At the DFT (r2SCAN) level, Ti7MoN8 (space group R3m) shows a density of 5.90 g cm⁻³, a formation energy with respect to competing phases of 28 meV per atom, a cohesive energy E_c of 6.53 eV per atom and a DOS at the Fermi level of 0.35 per eV per atom.
According to DFT (r2SCAN), Rb3Na2Hg9 (space group Immm) has a bulk modulus B of 17 GPa.
At the DFT (r2SCAN) level, L21 Mn2TiSi shows a volume of 12 Å³ per atom.
According to DFT (r2SCAN), FePd3 (space group P6_3/mmc) has an E_f of -0.2 eV per atom. As measured, FePd3 (Pm-3m) has a formation enthalpy of -0.1658 eV/atom (high-temperature direct synthesis calorimetry).
According to DFT (r2SCAN), HfW2Re (space group Fm-3m) has a density of 18.60 g cm⁻³, a formation energy with respect to competing phases of 222 meV per atom, a cohesive energy E_c of 7.47 eV per atom and a DOS at the Fermi level of 0.33 per eV per atom.
At the DFT (r2SCAN) level, the (100) facet of Li2O (lithia) (space group P4_2/mnm) shows a surface energy of 0.9 J/m².
At the DFT (r2SCAN) level, the (100) Cs2LiBiO3 surface (space group P2_1/m) shows a surface energy of 0.1 J/m².
According to DFT (r2SCAN), SiB2O5 (space group P3_121) has a total magnetic moment per atom of 0.0 μ_B/atom.